Calculated properties

Formula	Space group	System	Theory	Calculated energy gap [eV]	lab value
orthorhombic GeSi2	Imma, orthorhombic	-	GGA-PBEsol	0.4	-
Sr2CeWS6	P4/mmm	at 8 GPa	GGA-PBE	0.0	-
monoclinic BiSb3SeTe5	Cm, monoclinic	(100)-plane biaxial strain: -2.4%	HSE06@PBE	0.1	-
hexagonal Zr2SrBaS6	P-6m2, hexagonal	-	GGA-PBE	0.0	-
SnSi3	R3m	-	SCAN	0.4	-
hexagonal GaInY2O6	P-6m2, hexagonal	at a pressure of 1.5 GPa	GW (G₀W₀@PBEsol)	3.7	-
tetragonal SnTiSr2O6	I4/m, tetragonal	under biaxial strain of +2.4% in the (001) plane, other dimensions fixed	optB88-vdW	2.3	-
cubic RuTiTe	F-43m, cubic	(111)-plane biaxial strain: +4.5%	GW (G₀W₀@PBE)	0.7	-
CuPt-ordered Ga2PAs	R3m	-1.5% uniaxial strain along [0001]	HSE06@PBE	1.5	unstrained Ga2PAs (alloy, F-43m): band gap 2.0 eV (300 K)
scheelite ZrGeO4	-	[001] axis strained uniaxially by +1.5%	GLLB-SC	6.8	-
cubic GaAgCs2Br6	-	-	HSEsol	1.0	-
Ga2AlInO6	R3	-	GGA-PBEsol	2.6	-